NaPt3B (P6/mmm): calculated and measured properties

Lattice constant a. Calculations give 5.532 Å with PBEsol and 5.554 Å with r²SCAN. Experiment gives 5.547 Å (diffraction).

Volume. Calculations give 15.31 Å³/atom with LAK, 14.78 Å³/atom with r²SCAN, 14.58 Å³/atom with PET-OMAD-S (machine-learned potential), 14.3 Å³/atom with mBEEF, 15.13 Å³/atom with PET-OMat-S (machine-learned potential), 15.2 Å³/atom with SevenNet-0 (machine-learned potential), 14.33 Å³/atom with LDA, 14.71 Å³/atom with HSE06, 15.12 Å³/atom with PBE, 14.72 Å³/atom with r2SCAN+SOC, 14.59 Å³/atom with PBEsol and 15.23 Å³/atom with PW91. Experiment gives 14.67 Å³/atom (diffraction).

Lattice constant c. Calculations give 5.535 Å with r²SCAN and 5.511 Å with PBEsol. Measurements give 5.504 Å (diffraction).